Simulation summary

compound & space group & system & experiment & theory & volume [Å³ per atom] \\
\hline
Ru3NbO8 & R-3 & - & - & GFN1-xTB (tight binding) & 9.9 \\
MoReS2Se2 & P-6m2 & - & - & DFT (LDA) & 18.2 \\
ordered Hf0.5Ti0.5Sn0.5Si0.5O4 & Pmmm & - & - & DFT-PBEsol & 10.9 \\
PtLu2Li & Fm-3m & - & - & SevenNet-l3i5 (machine-learned potential) & 20.4 \\
Li3BiTe3 & R3c & - & - & PET-MAD-S 1.6+D3(BJ) (machine-learned potential) & 27.7 \\
Ta2NbTe6 & Cm & +1.5% biaxial strain in the (100) plane & - & PBE+D3(BJ) & 25.5 \\
B2 AuCs & - & at 8 GPa & AuCs (Pm-3m) at ambient pressure: volume = 38.71 Å³/atom (diffraction) & DFT-PBE & 30.1 \\
NiPr2Si2 & C2/m & - & - & DFT-PBE & 21.3 \\
Pb2SnSe3 & P-3m1 & at 4 GPa & - & MACE-MPA-0 (machine-learned potential) & 27.2 \\
ordered Hf0.5Ti0.5TaNbC3 & P3m1 & - & - & DFT-PBEsol & 11.0 \\
cubic perovskite CsCaF3 & Pm-3m & - & - & SevenNet-0 (machine-learned potential) & 19.2 \\
alpha-GaPO4 & P3121 & - & volume = 12.60 Å³/atom (173 K, diffraction) & MACE-MPA-0+D3(BJ) (machine-learned potential) & 13.0 \\